Be5Au [F-43m], Si substituting for Be (6-fold site), 20% Si by PBE -> lattice constant a 6.462 Å, mean distance from the doped site to its 6 nearest neighbours 2.236 Å, change in volume per atom 17.80 %
titanium molybdenum nitride (TiMo$_3$N$_4$) [#187], S at the N position (S$_{\mathrm{N}}$) (next to 3 Mo and 3 Ti), 6.25% S doping by r2SCAN -> lattice constant a 2.881 Å, lattice constant c 11.42 Å, mean distance from the doped site to its 6 nearest neighbours 2.327 Å, change in volume per atom 3.198 %
MgLiP [P-62m], Te substituting for P (next to 3 Li and 6 Mg), 5.56% Te by PBE -> lattice constant a 6.599 Å, lattice constant c 3.883 Å, mean distance from the doped site to its 9 nearest neighbours 2.881 Å, change in volume per atom 2.295 %
LaYAl2O6 [R32], Cd substituting for Al, 1 in 8 by PBEsol -> lattice constant a 5.369 Å, lattice constant c 13.12 Å, mean distance from the doped site to its 6 nearest neighbours 2.152 Å, change in volume per atom 4.357 %
BiSbSeTe$_2$ [#160], ε$_{biaxial}$ = +1.5%, strain plane (0001) by PBE+D3(BJ) -> lattice constant a 4.306 Å, lattice constant c 29.03 Å
lithium chloride [#166], Pb at the Li position (Pb$_{\mathrm{Li}}$), biaxial ε$_∥$ = +1% on (111), doping level 1/16 by PBEsol -> lattice constant a 3.614 Å, lattice constant c 9.323 Å, mean distance from the doped site to its 6 nearest neighbours 2.888 Å, change in volume per atom 6.390 %
NaAlTe2 [Amm2], Bi substituting for Te (4-fold site), 1 in 18 by PBE+D3(BJ) -> lattice constant a 3.894 Å, lattice constant b 3.817 Å, lattice constant c 14.94 Å, mean distance from the doped site to its 4 nearest neighbours 2.859 Å, change in volume per atom 0.584 %
B11 TiAg [P4/nmm], Li substituting for Ag, 1 in 16 by PBEsol -> lattice constant a 2.865 Å, lattice constant c 8.056 Å, mean distance from the doped site to its 12 nearest neighbours 2.877 Å, change in volume per atom -0.313 %
4H-silicon carbide, ε$_{biaxial}$ = -0.75%, strain plane (0001) by PBE -> lattice constant a 3.071 Å, lattice constant c 10.17 Å; vs observed: unstrained SiC (4H, P63mc): a = 3.073, c = 10.115 Å
aluminum indium gallium nitride (Al$_4$In$_7$GaN$_{12}$) [#156] by PBEsol -> lattice constant a 6.695 Å, lattice constant c 8.275 Å
SnSi$_4$Ge$_5$ [#119] by PBEsol -> lattice constant a 3.994 Å, lattice constant c 28.26 Å
WSiGe [#65], Sn at the Ge position (Sn$_{\mathrm{Ge}}$), 8.33% Sn doping by LDA -> lattice constant a 4.599 Å, lattice constant b 7.992 Å, lattice constant c 4.592 Å, mean distance from the doped site to its 10 nearest neighbours 2.713 Å, change in volume per atom 1.330 %
Lu2TaNbO8 [P2] by r2SCAN -> lattice constant a 5.065 Å, lattice constant b 5.386 Å, lattice constant c 5.253 Å
iron nickel bromide (FeNi$_2$Br$_6$) [#12] by rev-vdW-DF2 -> lattice constant a 12.40 Å, lattice constant b 3.653 Å, lattice constant c 10.44 Å, density 5.094 g/cm³, mean distance to the nearest neighbour 2.545 Å, β of the conventional cell 115.9 °
Hg$_3$STe$_2$ [#156] by r2SCAN -> lattice constant a 4.507 Å, lattice constant c 11.03 Å
HgZn$_3$Cd$_8$S$_2$Se$_{10}$ [#1], As at the Se position (As$_{\mathrm{Se}}$) (site 4 of 10), 1/10 substitution by PBE -> lattice constant a 8.180 Å, lattice constant b 8.407 Å, lattice constant c 11.12 Å, mean distance from the doped site to its 4 nearest neighbours 2.540 Å, change in volume per atom -0.250 %
Ti$_3$C$_2$F [#115] by PBEsol -> lattice constant a 2.902 Å, lattice constant c 8.006 Å
Si$_3$H, two-dimensional (2D) nanosheet by PBEsol -> lattice constant a 3.841 Å, height between the outermost atoms 10.07 Å
α-dicobalt silicide by r2SCAN -> lattice constant a 4.854 Å, lattice constant b 3.704 Å, lattice constant c 6.967 Å; vs observed: a = 4.906, b = 3.729, c = 7.09 Å (powder, Guinier X-ray diffraction, on the paper's own axes)
GaSBr [#59], Te at the Br position (Te$_{\mathrm{Br}}$), 1/8 substitution by PBE+D3(BJ) -> lattice constant a 3.574 Å, lattice constant b 5.058 Å, lattice constant c 7.610 Å, mean distance from the doped site to its 2 nearest neighbours 2.672 Å, change in volume per atom -0.269 %
ZrTiSeS5 [Pm] by PBE+D3(BJ) -> lattice constant a 4.982 Å, lattice constant b 3.518 Å, lattice constant c 8.968 Å, density 4.019 g/cm³, mean distance to the nearest neighbour 2.341 Å, β of the conventional cell 96.06 °
MgCdSTe [P3m1], Ga substituting for Mg, under +1% of biaxial strain in the (0001) plane (on the ordered crystal's own axes), 1 in 9 by PBE -> lattice constant a 4.427 Å, lattice constant c 7.101 Å, mean distance from the doped site to its 4 nearest neighbours 2.584 Å, change in volume per atom 0.077 %
titanium niobium molybdenum nitride (TiNb$_2$MoN$_4$) [#187], Sb at the Mo position (Sb$_{\mathrm{Mo}}$), 1/4 substitution by r2SCAN -> lattice constant a 2.924 Å, lattice constant c 11.43 Å, mean distance from the doped site to its 6 nearest neighbours 2.282 Å, change in volume per atom 2.229 %
Y$_2$GeSiO$_7$ [#8], F at the O position (F$_{\mathrm{O}}$) (site 5 of 5), 1/21 substitution by PBE -> lattice constant a 7.018 Å, lattice constant b 9.157 Å, lattice constant c 4.909 Å, mean distance from the doped site to its nearest neighbour 1.710 Å, change in volume per atom 0.139 %